* triclinic TaBiO4, nickel substitutional on bismuth (NiBi) (site 2 of 2), 25% Ni: HSE calculated maximum gap around the Fermi energy 2.458 eV, calculated HOMO-LUMO energy gap ΔE_HL 2.458 eV, total magnetic moment per cell 1 μ_B, highest spin moment of any atom 0.902 μ_B; vs expt.: undoped TaBiO4 (P-1): band gap 2.77 eV (powder, UV-visible diffuse reflectance)
* K2AuBi in Cmcm, Si substituting for Bi, 1 in 8: RS-DDH calculated maximum gap around the Fermi energy 0.849 eV, calculated HOMO-LUMO energy gap ΔE_HL 0.849 eV, total magnetic moment per cell 1 μ_B, highest spin moment of any atom 0.145 μ_B
* SnPt2S4Se2 in P3m1, neutral S vacancy (site 3 of 4), 36-atom cell: r2SCAN+D3(BJ) calculated maximum gap around the Fermi energy 0.921 eV, calculated HOMO-LUMO energy gap ΔE_HL 0.921 eV
* Al4In4P7As in No. 6, neutral indium vacancy (VIn) (site 3 of 4), 32-atom cell: HSE calculated maximum gap around the Fermi energy 1.379 eV, calculated HOMO-LUMO energy gap ΔE_HL 0.000 eV